ThRu2 (Fd-3m, No. 227), +2% equibiaxial strain in (001) / CHGNet 0.3.0 (machine-learned potential) (remark: without LO-TO splitting) / highest optical phonon frequency at Γ: 68 cm-1
Hf2TiMoSi2 (P2_1/m, No. 11), (010)-plane biaxial strain: +2.4%, cell clamped out of plane / PBE / total magnetic moment per atom: 0.09 Bohr magnetons per atom
Sb2TaReO8 (I-4, No. 82) / r2SCAN (remark: doubtful: it includes the strain energy of another functional's geometry) / E_f: -1.72 eV/atom
Ag (Fm-3m) / GFN1-xTB (tight binding) / bulk modulus: 112 GPa; vs measured: bulk modulus 103.8 GPa (300 K, adiabatic)
Ir3VO6 (R3, No. 146) / CHGNet 0.3.0 (machine-learned potential) (remark: without LO-TO splitting) / highest optical phonon frequency at Γ: 662 cm-1
ordered In0.25Ga0.25Al0.5P (Cm, No. 8), -3% equibiaxial strain in (001) / GFN1-xTB (tight binding) / volume per atom: 22.0 Å3/atom
ordered Mg0.75Zn0.25O (Pmmm, No. 47), -2% [100] uniaxial strain / PBEsol / total (electronic + ionic) dielectric constant: 12.3
TiNb3Si2C6 (P3m1) / LDA (remark: doubtful: it includes the strain energy of another functional's geometry) / E_f: 0.01 eV/atom